## Al3Ge2PtY3 (No. 189)
DFT-LDA results
computed band gap E_g: 0.00 eV

## CrS2 (R3m)
HSE06+D3 results
computed band gap E_g: 1.29 eV

## Br6Cs2Ta(0001) surface (No. 164), thickness t = 12.5 Å
WC results
computed band gap E_g: 0.00 eV

## Ag2SnSe2Te (Cmc21)
HISS results
computed band gap E_g: 1.19 eV

## Sb2S3 (P21/m), sheet, 1 layer
HSE06+D3(BJ) results
computed band gap E_g: 1.59 eV
experiment: bulk Sb2S3 (Pnma): band gap = 1.68 eV

## O5S2Ti2Y2(101) surface (No. 139), thickness t = 7.4 Å
HISS results
computed band gap E_g: 2.86 eV
experiment: bulk O5S2Ti2Y2 (Ruddlesden-Popper type layered perovskite, tetragonal, I4/mmm): band gap = 1.9 eV (powder, UV-vis diffuse reflectance spectroscopy)

## MgTl2SiSe4 (I-42m)
HSE06 hybrid DFT results
computed band gap E_g: 1.25 eV

## GaIn3Se2Te2 (No. 6), 2D sheet, 1L nanosheet
r2SCAN+D3(BJ) results
computed band gap E_g: 1.57 eV

## In2MoO8Sn(010) surface (No. 65), thickness t = 10.4 Å
HSE06 hybrid DFT results
computed band gap E_g: 2.34 eV

## MoV6, (100) surface slab, roughly 9 Å in thickness, a {332} face of the cubic parent, outermost vanadium substituted with niobium
HSE06 hybrid DFT results
computed band gap E_g: 0.00 eV

## CdGeNa2O4 (No. 82)
r2SCAN meta-GGA results
computed band gap E_g: 2.69 eV

## AlPd2(101) surface (No. 139), thickness t = 14.1 Å
HISS results
computed band gap E_g: 0.00 eV